Calculated properties

With LAK, we obtain for D022 TiAl3 (I4/mmm) a cell volume per atom of 15.8 Å³ per atom.
Calculations on Ruddlesden-Popper Sr2SnO4 (I4/mmm) (+2.4% biaxial strain in the (100) plane) with rigid-ion Morse (force field) yield a cell volume per atom of 15.6 Å³ per atom.
With SevenNet-l3i5 (machine-learned potential), we obtain for MnFePd6 (#123) a cell volume per atom of 14.9 Å³ per atom.
Calculations on 1T-platinum diselenide (#164) with r2SCAN+rVV10 (remark: doubtful: it relaxed to a cell whose proportions differ from the given one's by over 8%) yield a cell volume per atom of 21.3 Å³ per atom. In the lab, it shows a volume of 20.18 Å³/atom (diffraction).
Calculations on CaCo2Ge2 (#139) with SevenNet-0 (machine-learned potential) yield a cell volume per atom of 16.5 Å³ per atom.
With GGA-PBE, we obtain for Y2InN3 (#164) a cell volume per atom of 14.2 Å³ per atom.
With GFN1-xTB (tight binding), we obtain for SiSn (P-3m1) a cell volume per atom of 26.4 Å³ per atom.
Calculations on CdBiS2Cl (Pnma) (-2% biaxial strain in the (100) plane) with GGA-PBE yield a cell volume per atom of 24.4 Å³ per atom. In the lab, unstrained CdBiS2Cl (Pnma) shows a volume of 23.76 Å³/atom (293 K, diffraction).
With GGA-PBEsol, we obtain for Mn5S4Se (R3m) a cell volume per atom of 21.4 Å³ per atom.
With GGA-PBE, we obtain for V2Se8I (#97) a cell volume per atom of 27.2 Å³ per atom.
With GGA-PBEsol, we obtain for LiBS2 (R3m) a cell volume per atom of 15.0 Å³ per atom.
With PET-OMAD-S (machine-learned potential), we obtain for Ta3Al (#223) a cell volume per atom of 17.1 Å³ per atom.
Calculations on ordered ZrS1.5Se0.5 (#156) with rev-vdW-DF2 yield a cell volume per atom of 23.5 Å³ per atom.
With MACE-MPA-0 (machine-learned potential), we obtain for orthorhombic calcium chloride (#58) (-2% equibiaxial strain in (100)) a cell volume per atom of 28.8 Å³ per atom. In experiments on unstrained CaCl2 (Pnnm), the volume is 28.09 Å³/atom (diffraction).
With MACE-MPA-0 (machine-learned potential), we obtain for LaGa2BO6 (R32) a cell volume per atom of 11.2 Å³ per atom.
With PET-OMat-S (machine-learned potential), we obtain for ordered Ga0.8In0.2N (#166) a cell volume per atom of 10.4 Å³ per atom.
Calculations on Heusler MnCo2Si (Fm-3m) with GGA-PBE yield a cell volume per atom of 11.1 Å³ per atom. Measurements on it find a volume of 11.09 Å³/atom (diffraction).
With r2SCAN meta-GGA, we obtain for TiV3O8 (Cm) (-3.6% biaxial strain in the (001) plane) a cell volume per atom of 11.1 Å³ per atom.
Calculations on MgZnGa4O8 (F-43m) with GGA-PBEsol yield a cell volume per atom of 10.4 Å³ per atom.
Calculations on SbGa5P3As3 (P3m1) (at 4.5 GPa) with GGA-PBE yield a cell volume per atom of 22.4 Å³ per atom.
With r2SCAN meta-GGA, we obtain for CdZnO2 (P3m1) a cell volume per atom of 14.0 Å³ per atom.
Calculations on ordered Sc0.6In0.4N (#12) (+0.5% uniaxial strain parallel to [001]) with GGA-PBEsol yield a cell volume per atom of 11.8 Å³ per atom.
Calculations on lithium hexafluorostannate (Li2SnF6) (#162) (+0.5% uniaxial strain parallel to [11-20]) with SevenNet-0 (machine-learned potential) yield a cell volume per atom of 11.4 Å³ per atom.
With PET-OMat-S (machine-learned potential), we obtain for Sr2H3I (#164) (+1% uniaxial strain parallel to [1-100]) a cell volume per atom of 20.1 Å³ per atom.